Calculated properties

| crystal | space group | case | theory | remark | calculated band gap [eV] | expt. |
|---|---|---|---|---|---|---|
| RbAuS | Cmcm | on the lattice of KAuS | DD-RSH-CAM | - | 3.67 | - |
| ordered RbNa0.5Li0.5Se | P-4m2 | - | DFT-LDA | - | 2.00 | - |
| BaSiP2O8 | C2/m | - | DD-r2SCANH | - | 9.58 | - |
| In4P3Bi | Amm2 | constrained to the In4As3Bi lattice | SOGGA | - | 0.00 | - |
| NiP (nickel monophosphide) | Cmcm | - | HSE06 hybrid DFT | - | 0.00 | - |
| PbHg2ZnTe4 | R3m | constrained to the CdHg2ZnTe4 lattice | r2SCAN meta-GGA | - | 0.43 | - |
| GeS2 | I-42d | - | HSE06 hybrid DFT | - | 3.73 | GeS2 (amorphous): optical gap 3.2 eV (298 K, approximate) |
| Hf3NbCN3 | Amm2 | - | PBEsol+DMFT | - | 0.00 | - |
| ordered CdS0.5Se0.5 | P6_3mc | - | PBE0 | - | 2.32 | - |
| A15 V3Ge | Pm-3n | +1.2% uniaxial strain along [110] | DFT (PBEsol) | - | 0.00 | unstrained V3Ge (A15, Pm-3n): band gap 0 eV (a metal, no gap) |
| chalcopyrite zinc silicon nitride | - | +2.4% (001) biaxial strain, out-of-plane dimension fixed | DD-RSH-CAM | - | 4.94 | - |
| TiRuCoGa | F-43m | at 8 GPa | HISS | doubtful | 0.76 | - |
| Rb2KTlI4 | P2/m | uniaxial strain ∥ [100]: +2.4%, transverse dimensions constant | rVV10 | - | 3.20 | - |
| NaCd2InSe4 | I-42m | - | HSE06 hybrid DFT | - | 1.89 | - |
| ScAg2Al3 | P6/mmm | - | r2SCAN meta-GGA | - | 0.00 | - |
| MgRh6Si4 | P-6m2 | - | SOGGA | - | 0.00 | - |
| NiAgIn4 | P4/mmm | at 6 GPa | HISS | - | 0.00 | - |
| CdH4O2Br2 | C2/m | - | HSE06 hybrid DFT | - | 4.42 | - |
| Zr4CuGaC2 | P-6m2 | constrained to the Ti4CuGaC2 lattice | HSE12 | - | 0.00 | - |
| K2CaSnGeS4 | Cm | - | DFT-LDA | - | 0.94 | - |
| BaPdO3 | C2/m | - | DD-PBE0 | - | 3.33 | - |
| InGaN2 | R-3m | -0.8% biaxial strain in the (10-10) plane | PBEsol+D3(BJ) | - | 0.51 | In0.5Ga0.5N (alloy, wurtzite, P63mc): band gap 1.75 eV (film, 295 K, optical absorption) |
| GaAl5As6 | C222 | - | M08-HX | - | 3.96 | - |
| Ba2CdH6 | P-3m1 | - | HSE06 hybrid DFT | - | 2.35 | - |